At the MS2 level, Mn2Ga3 (P-3m1) ((0001) biaxial strain, ε = -1.2%) shows a density of states within about 0.2 eV of the Fermi energy of 0.669 states/eV per atom, a DOS spin polarization near E_F of 27.20 % and a maximum local spin moment of 1.816 μB. According to DFT-PBEsol, Zr6MnNi (I4/mmm) has a mean atomic volume of 18.8 A^3/atom. According to DFT (r2SCAN), InCu5 (P-3m1) has a ΔH_f of 0.22 eV atom⁻¹. According to PET-MAD-S 1.6 (machine-learned potential), KIn3As2Se2 (P-4m2) (remark: doubtful: the cell is unstable against strain in DFT) has a c11 of 67.70 GPa, a c12 of 12.92 GPa, a c13 of 28.93 GPa, a c33 of 61.18 GPa and a c44 of -21.33 GPa. According to r2SCAN+D3(BJ), TiTeSe2 (Pm) (+2.4% axial strain in the [100] direction) has an E(ε) − E(0) of 4.019 meV per atom and a uniaxial stress σ (positive in tension) of 2.334 GPa. At the DFT (r2SCAN) level, Mn4IrPdNi2 (Cmmm) (at 10 GPa) shows a computed band gap of 0.00 eV. According to BEEF-vdW, Fe5Ge3 (I4/mcm) has a density of states within about 0.4 eV of the Fermi energy of 0.885 states/eV per atom, a DOS spin polarization near E_F of -51.82 % and a maximum local spin moment of 2.137 μB. When Fe5Ge3 (B8_2, P63/mmc) is measured, the ordered moment is 2.4 μB (for Fe, 0 K, 2c site). According to DFT-PBEsol, Fe7Ru (Fm-3m) has a B_0 of 244 GPa. According to HSE06+D3, ordered In0.5Al0.5Cl3 (C2) (+1.5% axial strain in the [100] direction) has a first-shell Al bond distance (max.) of 2.337 Å and a ⟨ε_⊥⟩ of -0.377 %. According to DFT-PBEsol, LiBGeO4 (I-4) (+1% biaxial strain in the (110) plane, other dimensions held) has an average nearest-neighbor distance of 1.596 Å, a min. Li–1NN distance of 2.006 Å and a first-shell Li bond distance (max.) of 2.016 Å. At the TM level, TiRh (P4/mmm) (uniaxially strained by +3% along [001], zero transverse strain) (remark: doubtful: the average over energy may be far from the value at the Fermi level itself, and can even change the other way) shows a density of states within about 0.2 eV of the Fermi energy of 1.215 states/eV per atom. According to MACE-MPA-0 (machine-learned potential), Pt6SiSb (P4/mmm) (remark: without LO-TO splitting) has an ω_max(Γ) of 187 cm^-1. At the HSE12s level, cubic antiperovskite Ca3GeO (Pm-3m) ((001) biaxial strain, ε = +2%) shows a computed band gap of 0.33 eV. In the lab, unstrained Ca3GeO (Imma) shows a band gap of 0.8 eV (powder, diffuse reflectance). At the hybrid DFT (HSE06) level, SrNbNO2 (Ima2) (pressure: 5 GPa) shows a computed E_g (direct) of 2.530 eV. In the lab, SrNbNO2 (alloy, I4/mcm) at ambient pressure shows a band gap of 1.9 eV (optical absorption edge). According to PET-OMat-S (machine-learned potential), CeGd2In3 (P4/mmm) has a Hill-averaged shear modulus G_H of 19.31 GPa, a VRH-averaged elastic modulus E of 49.91 GPa, a c11 of 55.65 GPa, a c12 of 23.90 GPa, a c13 of 48.40 GPa and a c33 of 68.48 GPa. At the DFT-PBEsol level, BaCoBi2 (Cmcm) (non-spin-polarized) shows a mean atomic volume of 27.4 A^3/atom. At the DFT (r2SCAN) level, double perovskite Sr2AlTaO6 (Fm-3m) (+1% biaxial strain in the (110) plane) shows a mean atomic volume of 12.0 A^3/atom. According to DFT (r2SCAN), Ba4BiI5 (Immm) has a computed E_g (direct) of 1.558 eV. According to DFT-PBEsol, ordered Cu2GeSe1.5S1.5 (Pmm2) (Pmm2 configuration, 50% heteroatomic pairs) has a reflectance (589 nm) of 25.12 %, a n at 589 nm of 2.414, an absorption index k at 589 nm of 1.113, a n at 193 nm of 2.018 and an absorption index k at 193 nm of 1.683. According to DFT-PBEsol, MgPdAu6 (I4/mmm) (-1.6% biaxial strain in the (001) plane) has a reflectance (589 nm) of 61.94 %, a n at 589 nm of 1.829, an absorption index k at 589 nm of 3.349, a n at 193 nm of 1.503 and an absorption index k at 193 nm of 1.538. According to HLE16, BScN2 (P-3m1) (remark: doubtful) has a relative permittivity ε_r (electronic contribution, averaged over directions) of 6.921 and a n_avg (long-wavelength limit, mean over directions) of 2.631. According to DFT-PBEsol, Mg2Y3 (P4/mmm) (pressure: 3 GPa) has a reflectance (589 nm) of 56.57 %, a n at 589 nm of 2.896, an absorption index k at 589 nm of 3.390 and an absorption index k at 193 nm of 1.799. According to hybrid DFT (HSE06), CaPt2Au4 (I4/mmm) (+2.4% axial strain in the [110] direction) has a density of states within about 0.2 eV of the Fermi energy of 0.313 states/eV per atom, an E(ε) − E(0) of 4.811 meV per atom and a uniaxial stress σ (positive in tension) of 3.300 GPa. According to rVV10, Ba3Ge2Si2 (Immm) has a density of states within about 0.2 eV of the Fermi energy of 0.593 states/eV per atom. According to PET-OMat-S (machine-learned potential), Hg2Ge2PAs3 (C2) (+0.5% biaxial strain in the (001) plane) has an E(ε) − E(0) of 0.448 meV per atom and a ⟨σ_∥⟩ (tension positive) of 0.531 GPa. According to r2SCAN+D3(BJ), C7H6IN3O4S2 (P1) has a mean atomic volume of 11.7 A^3/atom. At the GLLB-SC level, ordered Cd0.5Zn0.5S (P3m1) (+2% biaxial (0001) strain at constant perpendicular cell length) shows a computed E_g (direct) of 2.641 eV. According to hybrid DFT (HSE06), BeZn6Te7 (R3) has a m_e* of 0.13 m0. According to r2SCAN+D3(BJ), SbAs (C2/c) (remark: doubtful: the cells may differ in a second way, such as a distortion that only some of them made, so their differences needn't come from the stated change) has a density of states within about 0.4 eV of the Fermi energy of 0.157 states/eV per atom and a relative energy E_rel (reference: Imm2 ordering) of 26.05 meV per atom. According to HSE06+D3(BJ), C2H2N2S (Pnma) (pressure: 4 GPa) has a computed E_g (direct) of 3.053 eV. At the DFT (r2SCAN) level, Co3Si (P63/mmc) (uniaxially strained by +3% along [0001], zero transverse strain) shows an average nearest-neighbor distance of 2.441 Å, a min. Si–1NN distance of 2.446 Å and a first-shell Si bond distance (max.) of 2.461 Å. At the rVV10 level, AlN (Fm-3m) shows a computed E_g (direct) of 5.144 eV. Experimentally, AlN (F-43m) has a smallest direct gap of 5.93 eV (film, spectroscopic ellipsometry).